orthorhombic K₃NbSe₂Te₂ (Fmm2), neutral niobium vacancy, 32-atom cell / PBE0 / calculated largest Eg near the Fermi energy: 1.624 eV / calculated gap between the highest occupied and lowest unoccupied levels: 1.624 eV / total spin moment per cell: 1 μB / maximum site-projected spin moment: 0.272 μB
orthorhombic LaHfNO₂ (I2₁2₁2₁), neutral nitrogen vacancy, 30-atom cell / PBEsol0 / calculated largest Eg near the Fermi energy: 1.476 eV / calculated gap between the highest occupied and lowest unoccupied levels: 0.754 eV / total spin moment per cell: 1 μB / maximum site-projected spin moment: 0.099 μB [experiment: undoped LaHfNO2 (Pnma): band gap = 3.35 eV]
RbH2SeI (Pmma) / DFT-r2SCAN / calculated largest Eg near the Fermi energy: 4.085 eV / calculated gap between the highest occupied and lowest unoccupied levels: 4.085 eV
In7GaP6As2 (Pm) / DFT-HSE06 / calculated largest Eg near the Fermi energy: 1.146 eV / calculated gap between the highest occupied and lowest unoccupied levels: 1.146 eV
tetragonal TiGeO₄ (I4₁md), gallium-on-germanium substitution, 1 in 8 / r2SCAN+rVV10 / calculated largest Eg near the Fermi energy: 1.944 eV / calculated gap between the highest occupied and lowest unoccupied levels: 0.000 eV
hexagonal Sn₆GeO₈ (P6₃mc), neutral oxygen vacancy (site 3 of 4), 30-atom cell / DFT (LDA) / calculated largest Eg near the Fermi energy: 0.712 eV / calculated gap between the highest occupied and lowest unoccupied levels: 0.712 eV
orthorhombic SnGe₂Si₇ (Imm2), neutral silicon on the tin site, 50-atom cell / r2SCAN50 / calculated largest Eg near the Fermi energy: 2.962 eV / calculated gap between the highest occupied and lowest unoccupied levels: 2.962 eV
orthorhombic Mg₄SSe₃ (Pmn2₁), tellurium-on-sulfur substitution, 1 in 8 / HISS / calculated largest Eg near the Fermi energy: 4.048 eV / calculated gap between the highest occupied and lowest unoccupied levels: 4.048 eV
rhombohedral Cd₈S₆SeTe (R3m) / DFT-HSE06 / calculated largest Eg near the Fermi energy: 0.535 eV / calculated gap between the highest occupied and lowest unoccupied levels: 0.535 eV
monoclinic CsBe₂I₅ (C2), neutral cesium vacancy, 32-atom cell / DFT-HSE06 / calculated largest Eg near the Fermi energy: 4.837 eV / calculated gap between the highest occupied and lowest unoccupied levels: 0.000 eV / total spin moment per cell: 1 μB / maximum site-projected spin moment: 0.077 μB
CaSn2Se3 (C2/m) / DFT-HSE06 / calculated largest Eg near the Fermi energy: 0.807 eV / calculated gap between the highest occupied and lowest unoccupied levels: 0.807 eV
β-LFP, neutral oxygen vacancy (3-fold site), 28-atom cell / DFT-PBEsol / calculated largest Eg near the Fermi energy: 0.223 eV / calculated gap between the highest occupied and lowest unoccupied levels: 0.223 eV
c-zirconium(IV) nitride / MN12-SX / calculated largest Eg near the Fermi energy: 1.823 eV / calculated gap between the highest occupied and lowest unoccupied levels: 1.823 eV [experiment: band gap = 1.6 eV (cubic Th3P4 type, direct; spectroscopy combined with theory, soft X-ray spectroscopy)]
monoclinic Cd₈Se₅Te₃ (Pm) / DFT-HSE06 / calculated largest Eg near the Fermi energy: 1.151 eV / calculated gap between the highest occupied and lowest unoccupied levels: 1.151 eV
monoclinic Pb₃Sn₂Se₄Te (Cm) / DFT-HSE06 / calculated largest Eg near the Fermi energy: 0.623 eV / calculated gap between the highest occupied and lowest unoccupied levels: 0.623 eV
γ-GaSe (R3m), Mg substituting for Ga (site 1 of 2), 1 in 14 / HSE06+D3(BJ) / calculated largest Eg near the Fermi energy: 1.366 eV / calculated gap between the highest occupied and lowest unoccupied levels: 0.000 eV [experiment: undoped GaSe (R3m): band gap = 2.0 eV]